A15 trimolybdenum silicide (space group Pm-3n, cubic) by LDA -> a 4.843 Å [experimental value: a = 4.89 Å]
tetragonal CaBe2Ge2 (space group P4/nmm, tetragonal), Ga-on-Ge substitution (GaGe) (4-fold site), 25% Ga doping by PBE -> a 3.983 Å, cell length c 10.03 Å, average bond length at the dopant site (4 nearest neighbors) 2.426 Å, volume change per atom -0.878 %
monoclinic Mo4S4SeTe3 (space group Cm, monoclinic) by PBE+D3(BJ) -> a 26.46 Å, lattice constant b 3.289 Å, cell length c 5.681 Å
half-Heusler magnesium silver antimonide, Ge-on-Sb substitution (GeSb), 1 out of 8 by r²SCAN -> a 6.461 Å, average bond length at the dopant site (4 nearest neighbors) 2.709 Å, volume change per atom -2.098 %
monoclinic Be5ZnO6 (space group Cm, monoclinic) by PBE -> a 14.79 Å, lattice constant b 2.780 Å, cell length c 4.564 Å, density ρ 3.653 g cm⁻³, nearest-neighbor distance averaged over all atoms 1.673 Å, Zn–neighbour distance averaged over the 4 closest atoms 1.931 Å
WMoC2 (space group Pmm2), B substituting for C (next to 2 Mo and 4 W), 1 in 16 by PBEsol -> a 2.825 Å, lattice constant b 2.903 Å, cell length c 5.027 Å, average bond length at the dopant site (6 nearest neighbors) 2.210 Å, volume change per atom 0.571 %
Si4C3Ge (space group I-42m), N substituting for C (site 1 of 2), 1 in 12 by PBE -> a 4.720 Å, cell length c 9.175 Å, average bond length at the dopant site (4 nearest neighbors) 1.994 Å, volume change per atom -0.568 %
MgZnTe2 (space group R3m) by r²SCAN -> a 4.435 Å, cell length c 43.82 Å